Computed values

optB88-vdW predicts that a sheet of HfTaSe4 (P2/m) (2 layers) has a density of states within about 0.2 eV of the Fermi energy of 0.386 states/eV per atom. SevenNet-l3i5 (machine-learned potential) predicts that neutral antisite Si on the Ge sublattice (SiGe) in Si$_2$GeN$_4$ (P2$_1$/m, monoclinic) (relative to the pure elements, supercell of 42 atoms) has a formation energy of -2.46 eV. vdW-DF-cx predicts that the (11$\bar{2}$0) surface of RuPt intermetallic (P$\bar{6}$m2, hexagonal) (8.2 Å slab) has an electron work function of 5.16 eV. PBE+D3(BJ) predicts that As at the Te position (AsTe) (next to 3 Ga) in ordered In$_{0.5}$Ga$_{0.5}$Se$_{0.5}$Te$_{0.5}$ (P3m1, trigonal) (1 out of 8) has a lattice parameter a of 4.039 Å, a c-axis lattice parameter of 16.60 Å, a mean dopant-site bond length (CN = 3) of 2.449 Å and a change in average atomic volume of -2.148 %. PET-OMat-S+D3(BJ) (machine-learned potential) predicts that Sn$_3$HfS$_4$Se$_4$ (Pm, monoclinic) has a volume per atom of 24.1 Å³/atom. PBE predicts that the (100) surface of hafnium vanadium carbide Hf$_2$VC$_3$ (C2/m, monoclinic) (13.5 Å slab) has a mean nearest-neighbor separation of 2.151 Å, a geometric slab thickness excluding atomic radii of 11.37 Å and a shortest nearest-neighbor distance of 1.950 Å. PBEsol gives a thin (0001)-oriented layer of Au$_2$Ag intermetallic (~14 Å slab cut parallel to {111} of the cubic parent structure, with Ni occupying the outermost Au sites) a mean nearest-neighbor separation of 2.698 Å, a height difference Δz between the highest and lowest atoms of 11.15 Å and a nearest-neighbour separation between a substitutional atom and the host film of 2.616 Å. PBEsol gives ordered Sc$_{0.4}$In$_{0.4}$Al$_{0.2}$N(010) surface (Imm2, orthorhombic) (9.1 Å slab) a surface energy γ of 1.00 J/m². LDA gives the (111) surface of potassium palladium chloride K$_2$PdCl$_6$ (Fm$\bar{3}$m, cubic) (23.0 Å slab) (remark: doubtful: it includes the strain energy of another functional's geometry) a surface energy γ of 0.14 J/m². PBE+D3(BJ) gives the neutral S vacancy (VS) (site 8 of 8) in hafnium tin sulfide HfSn$_3$S$_8$ (Cm, monoclinic) (24 atoms/cell) (remark: doubtful) a net spin magnetic moment per cell of 0.217 μB and a largest local magnetic moment (spin contribution) of 0.032 μB. PBEsol predicts that the tantalum niobium oxide TaNbO$_5$ (P2/m, monoclinic) has a formation enthalpy of -2.83 eV per atom. revPBE gives the (10$\bar{1}$0) surface of magnesium cadmium zinc telluride MgCdZnTe$_3$ (P6$_3$mc, hexagonal) (7.7 Å slab) (remark: doubtful: it includes the strain energy of another functional's geometry) a surface energy γ of 0.19 J/m². PBEsol gives a free-standing 2D crystal of tin hafnium oxide SnHfO$_3$ (R$\bar{3}$, rhombohedral) (2-layer) a calculated bandgap energy of 2.43 eV. PBEsol gives a neutral Sc vacancy in ScInN2 (P4/mmm) (32-atom cell, from the pure elements) a formation energy of 8.94 eV. PBEsol gives a neutral native Si interstitial (Si$_{\mathrm{i}}$) in SnSi$_2$Ge$_3$ (I$\bar{4}$m2, tetragonal) (54 atoms/cell) a maximum change in position of a host atom of 0.101 Å. SevenNet-l3i5 (machine-learned potential) gives neutral antisite In on the Li sublattice (InLi) in LiIn intermetallic (Pm$\bar{3}$m, cubic) (supercell of 32 atoms, under indium-rich conditions) a formation energy of 0.34 eV. PBEsol predicts that the gallium phosphide GaP (P3m1, trigonal) has a lattice parameter a of 3.833 Å and a c-axis lattice parameter of 6.312 Å. MS2 predicts that MgGeN$_2$(11$\bar{2}$0) surface (P3m1, trigonal) (9.6 Å slab) has an EA of 3.94 eV. r2SCAN+rVV10 gives a (001) film of MnP (about 9 Å thick, with As for the outermost P) (remark: doubtful: the cells may be in different spin or electronic states, so their differences needn't come from the stated change) an electron work function of 5.25 eV. PBE+D4 predicts that the (11-20) surface of wurtzite InP (P63mc) (4.2 Å film) has a calculated E$_g$ (direct) of 2.018 eV. Measurements on InP (P63mc) find a band gap of 1.42 eV (nanostructure, 300 K, photoluminescence). HSE06@PBE gives ordered ZnSe$_{0.5}$Te$_{0.5}$(11$\bar{2}$0) surface (P3m1, trigonal) (8.3 Å slab) a calculated bandgap energy of 2.79 eV. As measured, bulk ZnSe0.5Te0.5 (alloy, F-43m) has a band gap of 2.12 eV. PBEsol predicts that GeSi7 (R3) has a lattice parameter a of 9.393 Å and a c-axis lattice parameter of 5.743 Å. PBE+D3(BJ) gives SnZrS$_2$Se$_2$ (Pm, monoclinic) a bulk modulus B of 33 GPa. r2SCAN+D3(BJ) gives As at the Te position (AsTe) in ordered Hf$_{0.5}$Zr$_{0.5}$Se$_{1.5}$Te$_{0.5}$ (P3m1, trigonal) (1 out of 4) a density of states within about 0.4 eV of the Fermi energy of 0.186 states/eV per atom. PBE predicts that the (010) surface of Ge5Si (Imm2) (18.2 Å film, hydrogen-capped) has a surface energy referenced to the bulk and molecular H$_2$ of 0.356 J/m². rev-vdW-DF2 gives the (10$\bar{1}$0) surface of CoNi$_2$Al$_3$ intermetallic (P$\bar{3}$m1, trigonal) (17.5 Å slab) (remark: doubtful: it includes the strain energy of another functional's geometry) a surface energy γ of 2.20 J/m². LDA gives the neutral Ge vacancy (VGe) (next to 1 C) in Ge$_3$C (R3m, rhombohedral) (28 atoms/cell) a density of states within about 0.4 eV of the Fermi energy of 0.169 states/eV per atom. PET-MAD-S 1.6 (machine-learned potential) predicts that Al$_4$BAs$_4$Sb (Cm, monoclinic) has a bulk modulus B of 71 GPa. HSE06 gives ordered In$_{0.75}$Ga$_{0.25}$Te$_{0.5}$Se$_{0.5}$ (Cm, monoclinic) a calculated bandgap energy of 0.84 eV. LDA predicts that BaCaNb2O6 (P4mm) has a density of states within about 0.4 eV of the Fermi energy of 0.255 states/eV per atom. PBEsol gives MgCu2SiSe4 (Pmn21) a formation enthalpy of -0.52 eV per atom. PBEsol predicts that TaNb$_2$Ru$_9$ intermetallic (P$\bar{3}$m1, trigonal) has a volume per atom of 14.3 Å³/atom.